DFT results

With PBEsol, we obtain for FeTl$_{12}$ in Im$\bar{3}$, cubic an energy of formation of 0.2 eV per atom.

With r2SCAN, we obtain for Pd$_{3}$In$_{7}$ in Im$\bar{3}$m, cubic an energy of formation of -0.4 eV per atom. Experimentally, it has a formation enthalpy of -430 kJ/mol (300 K, high-temperature direct drop calorimetry).

With r2SCAN+SOC, we obtain for Ta4AlGe in I422 an energy of formation of -0.3 eV per atom.

Calculations on Co2NiIn3 in P4/mmm with PET-OMat-S (machine-learned potential) yield an energy of formation of 0.1 eV per atom.

With r2SCAN, we obtain for ordered ZnS$_{0.2}$Te$_{0.8}$ in R$\bar{3}$m, rhombohedral an energy of formation of -0.3 eV per atom.

Calculations on ordered Sn$_{0.5}$Ge$_{0.2}$Si$_{0.3}$ in Imm2, orthorhombic with vdW-DF2 yield an energy of formation of 0.1 eV per atom.

With PET-OMat-S (machine-learned potential), we obtain for Y$_{2}$CoMnCSi$_{2}$ in Cm, monoclinic an energy of formation of -0.7 eV per atom.

Calculations on AuCuIn$_{2}$Si$_{4}$ in P3m1, trigonal with PBEsol yield an energy of formation of 0.2 eV per atom.

With HSE06, we obtain for AuAlS2 in R3m an energy of formation of -0.6 eV per atom.

Calculations on V$_{2}$Au in C2/m, monoclinic with PET-OMat-S (machine-learned potential) yield an energy of formation of 0.0 eV per atom.

Calculations on Cs$_{3}$RbOI$_{2}$ in Immm, orthorhombic with HSE06 yield an energy of formation of -1.4 eV per atom.

Calculations on GeC in P3m1, trigonal with HSE06 yield an energy of formation of 0.4 eV per atom.

Calculations on Ti$_{2}$NbVO$_{8}$F$_{2}$ in Cm, monoclinic with r2SCAN yield an energy of formation of -3.1 eV per atom.

Calculations on Nb$_{3}$SnO$_{8}$ in P2, monoclinic with r2SCAN yield an energy of formation of -2.6 eV per atom.

Calculations on C$_{20}$H$_{10}$F$_{8}$O$_{4}$ in P$\bar{1}$, triclinic with r2SCAN+D3(BJ) (remark: doubtful: it includes the strain energy of another functional's geometry) yield an energy of formation of -0.6 eV per atom.

With PBEsol, we obtain for Ag$_{3}$TeS$_{3}$F in R3m, rhombohedral an energy of formation of -0.3 eV per atom.

With PBEsol, we obtain for BaVP$_{2}$ in P4/nmm, tetragonal an energy of formation of -0.8 eV per atom.

With WC, we obtain for CoN in P6$_{3}$mc, hexagonal (remark: doubtful: it includes the strain energy of another functional's geometry) an energy of formation of 0.1 eV per atom.

With MACE-MPA-0 (machine-learned potential), we obtain for Ti$_{2}$GeN in P6$_{3}$/mmc, hexagonal an energy of formation of -1.3 eV per atom.

With r2SCAN, we obtain for GeMn2F6 in P-31m an energy of formation of -2.6 eV per atom.

With PBEsol, we obtain for InAl$_{2}$B$_{2}$BiSb$_{4}$ in Imm2, orthorhombic an energy of formation of 0.3 eV per atom.

With r2SCAN+D3(BJ), we obtain for AuS$_{2}$TaO$_{7}$ in Cmcm, orthorhombic an energy of formation of -1.5 eV per atom.

With MACE-MPA-0 (machine-learned potential), we obtain for K5PdAgO2 in P4/mmm an energy of formation of -0.7 eV per atom.

Calculations on CaRuFeP2 in I-4m2 with TM yield an energy of formation of -0.8 eV per atom.

Calculations on Pt$_{2}$NiZn in I4/mmm, tetragonal (spins ferromagnetic) with AM05 (remark: doubtful: it includes the strain energy of another functional's geometry) yield an energy of formation of -0.3 eV per atom.

Calculations on CrHfCN in P2$_{1}$/c, monoclinic with GAM (remark: doubtful: it includes the strain energy of another functional's geometry) yield an energy of formation of -0.1 eV per atom.

With PBEsol, we obtain for HfSc$_{2}$Ga$_{4}$ in Immm, orthorhombic an energy of formation of -0.5 eV per atom.

Calculations on YCo$_{2}$Ge$_{2}$ in I4/mmm, tetragonal with MS0 (remark: doubtful: it includes the strain energy of another functional's geometry) yield an energy of formation of -0.7 eV per atom.

With WC, we obtain for Ta$_{2}$CrAg in P4/mmm, tetragonal (remark: doubtful: it includes the strain energy of another functional's geometry) an energy of formation of 0.2 eV per atom.

With PBEsol, we obtain for TiMnO4 in P21/c an energy of formation of -2.4 eV per atom.

Calculations on Mn$_{2}$NiIn$_{3}$ in P4/mmm, tetragonal with PBEsol yield an energy of formation of 0.1 eV per atom.

With AM05, we obtain for Mo$_{4}$Pd$_{3}$Pt in Fmm2, orthorhombic (remark: doubtful: it includes the strain energy of another functional's geometry) an energy of formation of -0.1 eV per atom.